Calculations on a Mn_Zn center (site 1 of 2) in rhombohedral ordered Mg0.4Cd0.2Zn0.4O [No. 160] (x_Mn = 25%) with PBEsol+U yield a net spin magnetic moment per cell of 4.938 μ_B and a largest on-site spin moment of 4.623 μ_B. With PBE, we obtain for a (100)-oriented monoclinic Cd2Pb3Te5 surface [No. 12] (12.8 Å thick layer) an E_vac − E_CBM of 4.1 eV. Calculations on monoclinic ordered Sc0.6Al0.4N [No. 12] with r2SCAN (remark: doubtful: it includes the strain energy of another functional's geometry) yield an enthalpy of formation of -1.8 eV per atom. Calculations on ScInTa2O8 [Cm] with r2SCAN (remark: doubtful) yield a m_h* (harmonic average over directions) of 2.381 m₀. With WC, we obtain for orthorhombic ordered Al0.25In0.5Ga0.25Te0.75Se0.25 [No. 71] (remark: doubtful: the cell and its end members may not have kept one structure) an In3GaTe3Se–Al3GaTe3Se mixing energy (Immm endmembers as reference) of 20.03 meV/atom. Calculations on rhombohedral ordered InSe0.5S0.5 [No. 160] with RPBE+D3 yield a m_h* (harmonic average over directions) of 0.239 m₀. Calculations on a (010)-oriented monoclinic MgSb2 surface [No. 11] (8.1 Å thick layer) with PET-MAD-S 1.6 (machine-learned potential) yield a surface energy σ of 0.2 J/m². With PBE, we obtain for a neutral Zr vacancy in Zr2InC MAX phase [P63/mmc] (32-atom cell, from the pure elements) (remark: doubtful: it includes the strain energy of another functional's geometry) a formation energy of 5.2 eV. Calculations on zinc-blende SiGe [F-43m] with PET-MAD-S 1.6 (machine-learned potential) yield a volume per atom of 21 Å^3/atom. Calculations on monoclinic ordered Zr0.8Ti0.2C [No. 12] with PBEsol (remark: doubtful) yield a density of states N(E) averaged over approximately E_F ± 0.4 eV of 0.150 states/eV per atom. With MS2, we obtain for WGeSi [I4mm] a density of states N(E) averaged over approximately E_F ± 0.2 eV of 0.153 states/eV per atom and a mean Fermi speed of 5.033 10⁵ m/s. With LDA, we obtain for a Zn_Ga center in hexagonal gallium monotelluride (site fraction 1/16) (remark: doubtful) an energy of substitution of 0.4 eV. With PBEsol, we obtain for a V_Ta^× center in trigonal tantalum disilicide [No. 151] (27 atoms per supercell) an average outward breathing displacement of the defect's nearest neighbours of -0.073 angstrom and a maximum host-atom displacement of 0.166 angstrom. With LDA, we obtain for cubic ordered Ba0.25Sr0.75S [No. 221] an average electron effective mass of 0.42 m₀. Calculations on a neutral Li-on-Ti antisite in 1T-LiTiS2 [P-3m1] (36-atom cell) with PBEsol yield a density of states N(E) averaged over approximately E_F ± 0.4 eV of 0.366 states/eV per atom. Calculations on orthorhombic ordered Pt3Li3ZnSn0.5Ge0.5 [No. 42] with PBEsol yield an enthalpy of formation of -0.4 eV per atom. With r2SCAN+rVV10, we obtain for a (110)-oriented cubic cobalt metal surface [No. 225] (7.5 Å thick layer) a total magnetic moment per atom of 1.9 μ_B/atom. Calculations on a (010)-oriented monoclinic ordered In0.75Ga0.25P surface [No. 8] (4.1 Å thick layer) with PBEsol yield an E_vac − E_CBM of 3.7 eV. Calculations on the (100) surface of TiGeSi [Fdd2] (3.7 Å film) with PBEsol yield a work function Φ of 4.0 eV. With MACE-MPA-0+D3(BJ) (machine-learned potential), we obtain for baddeleyite-type NOTa an enthalpy of formation of -2.1 eV per atom. With LDA, we obtain for a freestanding sheet of ordered W0.5Mo0.5Se1.5Te0.5 (remark: doubtful) an E_vac − E_CBM of 4.1 eV. Calculations on a (010)-oriented monoclinic AsIn3PSb surface [No. 8] (4.4 Å thick layer) with PBE yield a surface energy σ of 0.3 J/m². Calculations on the (001) surface of PtBiTe [P213] (13.5 Å film) with PBEsol yield a density of states N(E) averaged over approximately E_F ± 0.2 eV of 0.410 states/eV per atom. With LDA, we obtain for the (010) surface of M'-YTaO4 [P2/c] (16.3 Å film) a calculated bandgap of 4.0 eV. Measurements on bulk YTaO4 (P2/c) find a band gap of 5.1 eV (powder, absorption edge and luminescence excitation).